Task: estimate the DFT-PBE result for δ′-NbN (space group P63/mmc) (optimized from the NiAs prototype).
Answer: elastic stiffness constant C13 149.9 GPa, elastic stiffness constant C33 754.1 GPa, elastic stiffness constant C44 251.0 GPa, energy difference ΔE with respect to the P63/mmc phase 132.7 meV atom⁻¹, Poisson's ratio (Hill) 0.253 and polycrystalline longitudinal elastic wave velocity vl 8.205 km/s
As measured, NbN (hexagonal epsilon-NbN, P63/mmc) has a Poisson's ratio of 0.272 (ceramic, 300 K, ultrasonic interferometry) and a longitudinal speed of sound of 8.77 km/s (ceramic, 300 K, ultrasonic interferometry).

Task: estimate the DFT-r2SCAN result for hafnium tantalum nitride (HfTa7N8) (space group Cmmm).
Answer: theoretical density 14.96 g/cm³, ⟨dNN⟩ 2.183 Å, lattice constant a 6.249 Å, lattice constant b 17.79 Å, c-axis length 3.109 Å and average distance from the Ta site to its 6 nearest neighbors 2.217 Å

Q: What does DFT-PBE give for copper zinc indium antimonide (CuZnInSb2) (space group Pmmm) (under 1.5 GPa pressure) (remark: doubtful)?
A: The electronic density of states at the Fermi level N(EF) is 0.440 states/eV per atom.

Q: What does DFT-PBE give for rubidium nickel telluride (Rb2NiTe2) (space group Immm)?
A: The heat of formation is -0.7 eV atom⁻¹.